With r2SCAN, we obtain for stannite copper cadmium germanium selenide (space group I-42m) a volume of 23.1 Å³ per atom.
Calculations on Cr2 Ge2 Np1 (space group I4/mmm) with r2SCAN yield a volume of 18.1 Å³ per atom.
Calculations on Ba1 Ge2 Ni1 (space group Cmcm) with HSE06 yield a volume of 21.6 Å³ per atom.
With PBEsol, we obtain for niobium tetratelluride (NbTe$_{4}$) (space group P4/mcc) (-0.75% (100) biaxial strain) a volume of 28.4 Å³ per atom. As measured, unstrained NbTe4 (P4/mcc) has a volume of 28.88 Å³/atom (diffraction).
With PET-OMAD-S (machine-learned potential), we obtain for Al7 As8 Sb1 (space group Pmm2) a volume of 23.9 Å³ per atom.
Calculations on B4 Hf1 Zr1 (space group P6/mmm) (-3% (10-10) biaxial strain) with PET-OMat-S (machine-learned potential) yield a volume of 9.6 Å³ per atom.
With MACE-MPA-0 (machine-learned potential), we obtain for layered LiCrO2 (space group R-3m) (remark: not the ground state) a volume of 9.3 Å³ per atom. When it is measured, the volume is 8.76 Å³/atom (diffraction).
Calculations on Ce1 In1 Li2 (space group P4/mmm) with MS0 yield a volume of 20.3 Å³ per atom.